Compound; Space group; experiment; Method; Mean atomic volume [Å3/atom]
Y4O4TeSe; Cmmm; -; DFT (PBE); 18.7
NbW₃S₃Se₄Te; Cm; -; DFT (LDA); 19.7
magnesium zirconate (MgZrO₃); R3̄; -; MACE-MPA-0 (machine-learned potential); 12.1
zinc-blende aluminum arsenide; F4̄3m; volume 22.67 Å³/atom (diffraction); PET-OMAD-S (machine-learned potential); 22.9